First-principles data

compound	symmetry	system	observed	method	remark	computed bandgap energy [eV]
Bi2Ge3O9	P6_3/m	under biaxial strain of +1% in the (0001) plane	-	M06-SX	-	4.92
LaYFe2CSi2	Cm	+1.2% uniaxial strain along [010]	-	HSE06	-	0.00
ordered Hg0.6Zn0.4S	Cm	cell parameters taken from Hg3Zn2Se5	-	HSE06	-	0.95
F6OsPb	R-3m	-	-	GGA-PBEsol	-	0.00
YPd6Sb	P4/mmm	-1.2% uniaxial strain along [001]	-	OFR2	-	0.00
O5Sc2Sr2	P4/mmm	under biaxial strain of -1.5% in the (100) plane	-	mBJ	-	4.13
chalcopyrite MgN2Si	-	under biaxial strain of +2.4% in the (001) plane	unstrained MgN2Si (wurtzite-type superstructure, orthorhombic, Pna21): band gap = 5.6 eV (powder, X-ray absorption and emission spectroscopy)	WC	-	3.52
TaMnCoAl	F-43m	+1.6% biaxial strain in the (110) plane	-	HSE06	-	1.32
S8TiVZr2	P-3m1	-	-	LDA	-	0.00
AlN5Zr4	R-3m	-	-	GGA-PBEsol	-	0.00
Ca3HfTiO7	I4mm	-	-	HSE06	-	3.25
HfTa2C	Cmmm	+1% uniaxial strain along [100]	-	GGA-PBEsol	-	0.00
TeAsI	P21/m	-1.2% biaxial strain in the (100) plane	-	HSE06+D3	-	1.30
Cu5Au5Sn2	P2	at 5 GPa	-	HSEsol	-	0.00
Cs2SSn2Te2	C2/m	-	-	HSE06	-	0.79
NiPtAu2Ag4	Pm	-	-	rMS-RPBEl	-	0.00
ordered In0.75Al0.25P0.75As0.25	P3m1	under biaxial strain of -2.25% in the (0001) plane	-	DD-r2SCANH	-	1.44
ordered Ba0.5Sr0.5ZrAs2O8	C2/m	+1.2% shear, axes [010] and [001]	-	revPBE0	-	6.32
B3GaN2P2	-	2D form, uniaxial strain εyy = +2%, y in-plane and ⊥ shortest lattice vector	-	HSE06	-	2.54
HfInRhRu	P4/nmm	-	-	PBEsol+DMFT	-	0.00
Br3HfRb	P6_3/mmc	-	-	r²SCAN	-	0.00
FeTe4V4	I4/m	-	-	GGA-PBEsol	-	0.00
AgCNO	R3m	cell parameters taken from NaNCO	-	WC	-	1.74
S3Ta	P2_1/m	-	S3Ta (orthorhombic, C2221): band gap = 0.11 eV (charge-density-wave (Peierls) gap 2Δ, below the Peierls transition, magnetic susceptibility vs temperature)	HSE06+D3(BJ)	doubtful: a missing or small moment may come from starting with too little spin, or none	0.00